First-principles data

Task: estimate the HSE result for KSr2VO5 [I4/mcm].
Answer: computed band gap 3.06 eV

Task: estimate the HSE result for Cs$_{10}$LiBiCu$_4$Nb$_4$Te$_{20}$ [C2].
Answer: computed band gap 0.78 eV

Task: estimate the r²SCAN result for Ba$_2$Au$_2$Ge [Immm].
Answer: computed band gap 0.00 eV

Task: estimate the HSE result for CdAl$_2$SiP$_4$ [Pmn2$_1$].
Answer: computed band gap 2.41 eV

Task: estimate the r2SCAN+rVV10 result for Ge4TeSe3 [R-3m].
Answer: computed band gap 0.10 eV

Task: estimate the G0W0 with spin-orbit coupling result for AgHfIrS$_4$ [Imma].
Answer: computed band gap 1.32 eV

Task: estimate the HSE result for CuSc$_3$SiS$_7$ [R$\bar{3}$].
Answer: computed band gap 2.23 eV

Q: What does HSEsol give for alpha-GaPO$_4$?
A: The computed band gap is 6.73 eV.
In experiments on it, the band gap is 7.1 eV.

Task: estimate the HSE result for Tb$_7$FeI$_{12}$ [R$\bar{3}$] (remark: 4f levels left out).
Answer: computed band gap 0.41 eV

Q: What does G0W0 with spin-orbit coupling give for Cd$_3$Sn$_2$TeI$_6$Br$_2$ [P$\bar{3}$m1]?
A: The computed band gap is 1.20 eV.

Task: estimate the HSE result for Ba$_2$Sr$_2$Sn$_3$O$_{10}$ [Cmce].
Answer: computed band gap 3.29 eV

Q: What does HSE give for Cu$_2$Mo$_4$O$_{13}$ [P$\bar{1}$]?
A: The computed band gap is 1.61 eV.

Q: What does HSE give for CdZn3Be4Se8 [P-42m]?
A: The computed band gap is 3.20 eV.

Q: What does HSE give for Ba$_3$OTe$_2$ [Pnma]?
A: The computed band gap is 2.62 eV.

Q: What does HSE give for NaLiSiB3 [R-3m]?
A: The computed band gap is 2.01 eV.

Task: estimate the r²SCAN result for GdSnTaO$_6$ [Pna2$_1$].
Answer: computed band gap 4.13 eV

Task: estimate the HSE result for LiBaP [P4/nmm].
Answer: computed band gap 0.84 eV

Q: What does HSE give for BiAsS$_4$ [P2$_1$]?
A: The computed band gap is 2.18 eV.

Task: estimate the HSE result for BGO (Bi$_4$Ge$_3$O$_{12}$).
Answer: computed band gap 4.96 eV
When it is measured, the band gap is 4.1 eV (eulytite, 298 K, approximate).

Task: estimate the DD-RSH-CAM with spin-orbit coupling result for ZnAl2O4 spinel [Fd-3m].
Answer: computed band gap 7.92 eV

Q: What does HSE give for Cs$_2$InAlO$_4$ [C222$_1$]?
A: The computed band gap is 4.48 eV.

Q: What does r2SCANh give for Cs6Ag3Ta2SbTe12 [Fddd]?
A: The computed band gap is 1.05 eV.

Task: estimate the HSEsol result for AgAl23Sn12Te12 [P1].
Answer: computed band gap 0.65 eV

Task: estimate the HSE result for Na8HfSi6O18 [R-3m].
Answer: computed band gap 6.31 eV

Task: estimate the HSE result for Si5C5H2 [P3m1].
Answer: computed band gap 3.02 eV

Q: What does r²SCAN give for FeNi$_3$ [P6$_3$/mmc]?
A: The computed band gap is 0.00 eV.

Task: estimate the HSE result for Bi2MoO6 [Pca21].
Answer: computed band gap 3.21 eV
Experiment gives it a band gap of 2.74 eV (orthorhombic, powder, UV-vis diffuse reflectance).

Q: What does DD-RSH-CAM with spin-orbit coupling give for wolframite-type MgWO$_4$ [P2/c]?
A: The computed band gap is 6.16 eV.
Measurements on it find a band gap of 4.06 eV (wolframite, monoclinic).

Q: What does r²SCAN give for Ni$_7$Zn$_3$ [Cmmm]?
A: The computed band gap is 0.00 eV.

Task: estimate the HSE result for Y$_2$Zr$_2$O$_7$ pyrochlore.
Answer: computed band gap 4.41 eV

Task: estimate the GGA-PBEsol result for Ba$_4$PdPt$_3$Si$_4$ [R3].
Answer: computed band gap 0.00 eV

Task: estimate the r2SCAN+rVV10 result for HgPtO$_2$ [P6$_3$/mmc].
Answer: computed band gap 0.00 eV